{"compound": "Co3Ga", "space_group": "#139", "method": "GGA-PBEsol", "density of states within about 0.4 eV of the Fermi energy [states/eV per atom]": 1.200, "spin polarization around the Fermi energy [%]": -63.88, "highest Gamma-point phonon wavenumber of the calculated cell [cm^-1]": 289.2, "largest on-site spin moment [Bohr magnetons]": 1.705}
{"compound": "TiIrCu4", "space_group": "#216", "method": "r²SCAN", "mean atomic volume [A^3/atom]": 12}
{"compound": "Ti2VSi2", "space_group": "#127", "system": "uniaxially strained by +0.5% along [110]", "method": "HSE", "computed band-gap energy [eV]": 0.0}
{"compound": "LuH2I", "space_group": "#166", "method": "optB88-vdW", "direction-averaged hole mass m_h (harmonic mean) [m_0]": 0.333}
{"compound": "IrWO4", "space_group": "#109", "method": "HISS", "remark": "doubtful: the cell and its end members may not have kept one structure", "ΔE_mix vs. P42/mnm IrO2 and P42/mnm WO2 [meV atom⁻¹]": -227.9}
{"compound": "Y3AlN4", "space_group": "#160", "method": "MACE-MPA-0 (machine-learned potential)", "remark": "without LO-TO splitting", "highest phonon wavenumber at q = 0 (without LO–TO splitting) [cm^-1]": 672}
{"compound": "Mg2Zn4S3Te3", "space_group": "P3m1", "method": "SG4", "E_f [eV atom⁻¹]": -0.6}
{"compound": "Sr4PbO5", "space_group": "#79", "method": "TM", "E_f [eV atom⁻¹]": -2.5}
{"compound": "CsAuMnTe2", "space_group": "#67", "system": "cell parameters taken from CsAuHgTe2", "method": "HSE", "computed band-gap energy [eV]": 2.0}
{"compound": "KNaCu2Br4", "space_group": "I222", "method": "GW (G0W0 from r²SCAN)", "computed smallest direct gap [eV]": 4.314}
{"compound": "Mg4Zn2S4TeSe", "space_group": "#8", "system": "under +4.5% shear between [001] and [010]", "method": "r²SCAN", "remark": "without LO-TO splitting", "highest phonon wavenumber at q = 0 (without LO–TO splitting) [cm^-1]": 352}
{"compound": "TiIrRhIn", "space_group": "I-4m2", "method": "RPA@r²SCAN", "E_f [eV atom⁻¹]": -0.7}
{"compound": "Ti2PtPd", "space_group": "#65", "method": "EAM (force field)", "Hill shear modulus [GPa]": 32.49, "E_VRH [GPa]": 90.78, "ν_VRH": 0.397, "longitudinal wave velocity of the polycrystalline aggregate [km s⁻¹]": 4.338, "transverse sound velocity v_t of the polycrystalline aggregate [km s⁻¹]": 1.793, "Debye characteristic temperature from elastic data [K]": 238.2}
{"compound": "CdBeZn2S4", "space_group": "#156", "system": "cell parameters taken from MgBeZn2S4", "method": "LC-ωPBE", "lowest optical phonon frequency at Γ (imaginary shown as negative) [cm^-1]": 44.12}
{"compound": "La2CuGe", "space_group": "Fm-3m", "method": "MS2", "E_f [eV atom⁻¹]": -0.5}
{"compound": "Ag2HgGeS2TeSe", "space_group": "P1", "system": "on the lattice of Ag2HgSnS2TeSe", "method": "r²SCAN", "lowest optical phonon frequency at Γ (imaginary shown as negative) [cm^-1]": 22.23}
{"compound": "Ti2WCu", "space_group": "P4/mmm", "method": "WC", "mean atomic volume [A^3/atom]": 15}
{"compound": "RbAuS", "space_group": "#187", "expt.": "RbAuS (Cmcm): volume = 29.63 Å³/atom (diffraction)", "method": "SCAN+rVV10", "mean atomic volume [A^3/atom]": 26}
{"compound": "NbPt", "space_group": "#51", "expt.": "NbPt (phase not stated): band gap = 0 eV (a metal, no gap)", "method": "TM", "computed band-gap energy [eV]": 0.0}
{"compound": "Cd3S2Te", "space_group": "P3m1", "method": "HSE", "computed band-gap energy [eV]": 0.8}
{"compound": "Y2PtGe", "space_group": "#38", "method": "HSE", "E_f [eV atom⁻¹]": -1.2}
{"compound": "Ga3AlPN3", "space_group": "#6", "method": "GGA-PBEsol", "E_f [eV atom⁻¹]": -0.5}
{"compound": "TiSn2S3Se3", "space_group": "#156", "system": "cell parameters taken from ZrSn2S3Se3", "method": "B1WC", "computed smallest direct gap [eV]": 1.221}
{"compound": "BeMgSe2", "space_group": "#122", "method": "PBEsol+D3", "direction-averaged hole mass m_h (harmonic mean) [m_0]": 0.482}